SrC2 [P42/mnm] was studied in vdW-DF-cx, where its lowest optical phonon at the zone centre (negative if imaginary) equals -86.11 cm⁻¹.
Within PBEsol, Hf2GaAl3 [R-3m] is found to have a lowest optical phonon at the zone centre (negative if imaginary) of 103.8 cm⁻¹.
Within PET-MAD-S 1.6 (machine-learned potential), rhombohedral BaPdCuGa [R3m, no. 160] is found to have a lowest optical phonon at the zone centre (negative if imaginary) of 56.43 cm⁻¹.
Within LDA, rhombohedral AlCl₃ (aluminum trichloride) [R3̄, no. 148] (pressure: 1.5 GPa) is found to have a lowest optical phonon at the zone centre (negative if imaginary) of 128.1 cm⁻¹.
Within r2SCAN+D3(BJ)-ATM, rhombohedral LaAlO3 [R-3c] is found to have a lowest optical phonon at the zone centre (negative if imaginary) of 31.56 cm⁻¹, a mean electronic relative permittivity of 4.402, a long-wavelength refractive index (mean over directions) of 2.098 and a birefringence (extraordinary less ordinary index) of -0.011. When LaAlO3 (R-3c) is measured, the electronic permittivity is 4.51 (perovskite, single crystal, FTIR reflectivity with factorized TO-LO fit) and the refractive index is 2 (at 1240 nm, spectroscopic ellipsometry).
trigonal RbGeSbBr₆ [P312, no. 149] was studied in PBEsol, where its lowest optical phonon at the zone centre (negative if imaginary) equals 13.98 cm⁻¹, its mean electronic relative permittivity equals 4.074 and its long-wavelength refractive index (mean over directions) equals 2.018.
Within PET-OMat-S (machine-learned potential), rhombohedral Ba₂CoAl [R3m, no. 160] is found to have a lowest optical phonon at the zone centre (negative if imaginary) of 41.80 cm⁻¹.
Within r2SCAN+D3(BJ), trigonal AlSiS₃ [P3̄1m, no. 162] is found to have a lowest optical phonon at the zone centre (negative if imaginary) of 152.3 cm⁻¹.